Computed values

1. InGa$_3$P$_4$ (P$\bar{4}$m2, No. 115): PBEsol Voigt–Reuss–Hill shear modulus 46.20 GPa, Young's modulus (Voigt–Reuss–Hill average) 116.2 GPa, elastic stiffness coefficient c$_{11}$ 149.5 GPa, elastic stiffness coefficient c$_{12}$ 29.81 GPa, elastic stiffness coefficient c$_{13}$ 58.49 GPa
2. Ge$_4$S$_3$Se$_5$ (C2, No. 5), (001)-plane biaxial strain: -1%: optB88-vdW hole effective mass m$_h$* harmonically averaged over directions 1.478 m_0, E$_{strain}$ 1.102 meV atom⁻¹, average in-plane normal stress (+ tensile, − compressive) -0.685 GPa
3. Cu2ZnSnS4 (I-4): PBE computed energy gap 0.17 eV
4. SiC (Imm2, No. 44), (001)-plane biaxial strain: -1.5%: PBE E$_{strain}$ 6.031 meV atom⁻¹, average in-plane normal stress (+ tensile, − compressive) -5.920 GPa
5. Ti3CN2 (Immm), +2.4% biaxial strain in the (010) plane: r2SCAN a-axis length 3.090 angstrom, unit-cell edge length b 4.219 angstrom, c 9.295 angstrom, crystal density 5.032 g/cm3, mean nearest-neighbor separation 2.110 angstrom, minimum distance from C to its nearest neighbors 2.110 angstrom
6. SiO$_2$ (P6$_4$22, No. 181), (11$\bar{2}$0)-plane biaxial strain: -2.4%: PBEsol atomic volume 13.5 Å³/atom; vs lab value: unstrained SiO2 (P6222): volume 13.23 Å³/atom (diffraction)
7. HfSn$_2$S$_5$Se (P3m1, No. 156): LDA hole effective mass m$_h$* harmonically averaged over directions 0.536 m_0
8. InGa$_2$B$_2$As$_5$ (I$\bar{4}$m2, No. 119), cell parameters taken from InGa$_2$B$_2$P$_5$: PBEsol mean nearest-neighbor separation 2.181 angstrom, average first-shell bond length around the As site 2.190 angstrom
9. Mn$_3$Co$_2$Ni$_7$ (P2/m, No. 10), (001)-plane biaxial strain: +0.8%: MEAM (force field) E$_{strain}$ 1.361 meV atom⁻¹, average in-plane normal stress (+ tensile, − compressive) 2.401 GPa
10. Rb$_2$ZrWCl$_6$ (P$\bar{3}$m1, No. 164): r2SCAN (remark: doubtful: it includes the strain energy of another functional's geometry) formation energy from the elements -1.55 eV per atom
11. Ba2Hf2N3H3 (P-4m2): HSE06@PBE computed energy gap 2.45 eV
12. GaB$_3$As$_2$Sb$_2$ (P3m1, No. 156), uniaxial strain ∥ [0001]: -1.6%: PBEsol average transverse strain 0.206 %
13. Hf2SiO (R-3m): PBE atomic volume 15.4 Å³/atom
14. Cd3Pr (R-3m), +1% biaxial strain in the (0001) plane: LDA (remark: doubtful) density of states N(E) averaged over approximately E$_F$ ± 0.4 eV 2.311 states/eV per atom
15. CoAgO$_4$ (Amm2, No. 38): LDA (remark: doubtful: it includes the strain energy of another functional's geometry) formation energy from the elements -0.40 eV per atom
16. BaSrDyTaO$_6$ (F$\bar{4}$3m, No. 216): SevenNet-l3i5 (machine-learned potential) formation energy from the elements -3.15 eV per atom
17. HfSSe (P3m1, No. 156), (0001)-plane biaxial strain: -0.5%: PBE0@PBE computed minimum direct band gap 3.145 eV
18. H2CdO2 (P-3m1): r2SCAN+D3(BJ)-ATM (remark: without LO-TO splitting) top zone-centre optical mode 3779 cm-1; vs lab value: highest zone-centre phonon 3607 cm⁻¹ (powder, infrared absorption)
19. rocksalt NbC (Fm$\bar{3}$m, No. 225): PBEsol (remark: without LO-TO splitting) top zone-centre optical mode 543 cm-1; vs lab value: zone-centre TO phonon 17 THz (zone-centre optical mode, TO and LO not distinguished)
20. TiSSe, sheet, +2.4% uniaxial strain in its plane, at right angles to a shortest lattice vector, other dimensions held: revPBE E$_{strain}$ 4.268 meV atom⁻¹, uniaxial stress as force per unit width (positive for tension) 1.578 N/m
21. Ge5Si7 (P3m1), +1% uniaxial strain along [1-100]: PBEsol a-axis length 3.925 angstrom, c 19.30 angstrom, crystal density 3.631 g/cm3, mean nearest-neighbor separation 2.390 angstrom, minimum distance from Si to its nearest neighbors 2.368 angstrom, first-shell Si bond distance (max.) 2.418 angstrom
22. HfTaO4 (Cmmm): revPBE (remark: doubtful: it includes the strain energy of another functional's geometry) formation energy from the elements -2.77 eV per atom
23. Ti3NbSi8 (Amm2): PBE density of states N(E) averaged over approximately E$_F$ ± 0.4 eV 0.346 states/eV per atom
24. Ta$_2$NbVO$_{10}$ (Pm, No. 6), uniaxial strain ∥ [001]: -1.5%: PBE a-axis length 3.974 angstrom, unit-cell edge length b 3.831 angstrom, c 12.60 angstrom, crystal density 5.764 g/cm3, mean nearest-neighbor separation 1.840 angstrom, minimum distance from Ta to its nearest neighbors 1.844 angstrom